Computed values

r2SCAN meta-GGA predicts that orthorhombic AuRh$_3$La$_4$ (Pmm2, #25) has a volume of 24.6 Å³/atom. r2SCAN+rVV10 predicts that orthorhombic HgYRbTe$_3$ (Cmcm, #63) has a volume of 34.9 Å³/atom. r2SCAN meta-GGA predicts that Th9PaO20 (P-1) has a volume of 14.6 Å³/atom. r2SCAN+rVV10 predicts that C12H14Cl8N2Sb2 (P-1) has a volume of 14.3 Å³/atom. As measured, it has a volume of 14.87 Å³/atom (diffraction). r2SCAN+rVV10 gives monoclinic C$_{14}$H$_{10}$FNO$_2$ (P2$_1$, #4) a volume of 9.2 Å³/atom. r2SCAN+U predicts that rhombohedral ordered In$_{0.5}$Ga$_{0.5}$CrO$_3$ (R3, #146) has a volume of 10.4 Å³/atom. r2SCAN+rVV10 gives tetragonal VTlK$_2$Te$_4$ (I$\bar{4}$2m, #121) a volume of 35.3 Å³/atom. r2SCAN meta-GGA predicts that tetragonal Al$_{16}$Ni$_3$Sc$_4$ (P4/mmm, #123) has a volume of 16.3 Å³/atom.